Compound, Space group, Case, Theory, Remark, Result, expt.
Sr2HfSnO6, P4/mmm, -, GGA-PBE, -, atomic volume 14.0 Å3/atom, -
InAgO, Cmme, -, GGA-PBE, -, atomic volume 20.7 Å3/atom, -
Ge2SbGaTe5, P3m1, ε_biax = -4.5% in the (0001) plane, rev-vdW-DF2, -, "ΔE vs. the undeformed cell 28.57 meV/atom; average in-plane normal stress (+ tensile, − compressive) -3.762 GPa", -
ordered Ca0.5Sr0.5FI, R-3m, -, PET-MAD-S 1.6+D3(BJ) (machine-learned potential), -, C44 2.92 GPa; polycrystalline Poisson's ratio ν (Hill average) 0.311, -
ordered Ba0.5Ca0.5ZrO3, I-42m, -, rigid-ion Morse (force field), -, atomic volume 14.0 Å3/atom, -
ordered HgS0.5Te0.5, P4/mmm, -, MACE-MPA-0 (machine-learned potential), -, atomic volume 25.7 Å3/atom, -
ScTaO4, P-4m2, at 8 GPa, SCAN, -, computed VBM–CBM gap 2.94 eV, -
FeMg3S8, R-3, -, WC, doubtful: the gap is so narrow that the bands may be inverted, hole conductivity effective mass (directional harmonic mean) 1.470 m₀, -
paraelectric LiNbO3, R-3c, -, GGA-PBEsol, -, computed VBM–CBM gap 2.44 eV, LiNbO3 (R3c): band gap 4.0 eV (approximate)
WMo2Si6, C222, ε_biax = +3% in the (010) plane, r2SCAN meta-GGA, doubtful: the gap is so narrow that the bands may be crossed or inverted, computed VBM–CBM gap 0.12 eV, -
PdIrSi, P-62m, -, PET-OMat-S (machine-learned potential), -, ΔEf -0.56 eV atom⁻¹, -
GeSi4C5, I-4, -, GGA-PBE, -, atomic volume 10.8 Å3/atom, -
ordered Hf0.25Zr0.5Ti0.25O2, P-42m, -, GGA-PBEsol, -, atomic volume 10.7 Å3/atom, -
t-hafnium oxide, -, "-3.6% biaxial strain in (001), no Poisson relaxation", GW (G0W0 from LDA), -, computed minimum direct band gap 6.561 eV, "unstrained HfO2 (monoclinic, P21/c): smallest direct gap 5.61 eV (powder, 300 K, diffuse reflectance)"
Ge3Si3P4As2, -, 2D sheet, GGA-PBE, -, electron affinity (EA) 3.71 eV, -
W2S3Se, P3m1, -, GGA-PBE, -, hole conductivity effective mass (directional harmonic mean) 0.747 m₀, -
TiCo2Ni, P4/mmm, -, DFT-LDA, -, average DOS within approximately ±0.2 eV of the Fermi level 1.189 states/eV per atom; average vF 2.184 10⁵ m/s; electron spin polarization in an energy window around EF -12.94 %; largest on-site spin moment 0.559 μ_B, -
SrCaZrRuO6, Pmmm, -, r2SCAN meta-GGA, doubtful, average DOS within approximately ±0.2 eV of the Fermi level 0.168 states/eV per atom; electron spin polarization in an energy window around EF -99.97 %; largest on-site spin moment 1.452 μ_B, -
titanium dioxide, P3221, "+2.4% biaxial strain in (0001), no Poisson relaxation", GGA-PBE, doubtful, electron effective mass 1.18 m₀, "unstrained TiO2 (anatase, I41/amd): electron mass 1 m_e (approximate)"
cesium oxide, Pnma, -, r²SCAN+rVV10, doubtful: it includes the strain energy of another functional's geometry, relative total energy (R-3m phase taken as zero) 41.63 meV/atom, -
K4PtPdC4, P-3m1, -, WC, -, electron effective mass 0.32 m₀, -
K5Sr2As3, I4/mmm, -, rSCAN, doubtful: it includes the strain energy of another functional's geometry, ΔEf -0.72 eV atom⁻¹, -
Nb4CrN5, C2/m, -, r2SCAN meta-GGA, -, magnetization M 0.25 μ_B/atom, -
manganese diboride, P6/mmm, -, vdW-DF-cx, not the ground state, computed VBM–CBM gap 0.00 eV, "band gap 0 eV (a metal, no gap)"
germanium disulfide, P63/mmc, -, PBE+D3(BJ), -, average DOS within approximately ±0.2 eV of the Fermi level 0.366 states/eV per atom; relative total energy (I-42d phase taken as zero) 377.5 meV/atom, -
Ba2EuSi6, P-3m1, -, GGA-PBEsol, -, atomic volume 23.0 Å3/atom, -
ZrSnSe4, -, "2D sheet, +4.8% in-plane uniaxial strain perpendicular to the shortest lattice vector", GGA-PBEsol, -, cell parameter a 3.678 angstrom; cell parameter along the b axis 7.019 angstrom; mean NN distance 2.682 angstrom; separation of the outermost nuclei along the surface normal 3.137 angstrom; shortest Se–neighbor distance in the first coordination shell 2.672 angstrom; maximum first-shell Se–neighbour separation r_max 2.843 angstrom, -
1T-hafnium diselenide, P-3m1, -, rev-vdW-DF2, -, electron effective mass 0.44 m₀, -
RuMnO4, Pmmm, ε_biax = -1% in the (001) plane, GGA-PBEsol, -, magnetization M 0.01 μ_B/atom, -
CdZn, Fd-3m, -, r2SCAN meta-GGA, -, average DOS within approximately ±0.2 eV of the Fermi level 0.337 states/eV per atom; average vF 15.79 10⁵ m/s, -
alpha-cobalt sulfate, -, ε_biax = -2.4% in the (100) plane, r2SCAN meta-GGA, -, magnetization M 0.50 μ_B/atom, -
monoclinic silver carbonate, -, "ε = -2.4% along [010], all other strain components zero", WC, -, electron effective mass 0.81 m₀, -